First-principles data

Compound, Symmetry, Method, Bulk modulus [GPa], measured
Bi2Mg3, I-42d, r2SCAN, 34, "Bi2Mg3 (trigonal CaAl2Si2-type, P-3m1): bulk modulus 37 GPa (300 K, equation of state fit to powder XRD)"
Sr2Ge, Fm-3m, r2SCAN, 30, -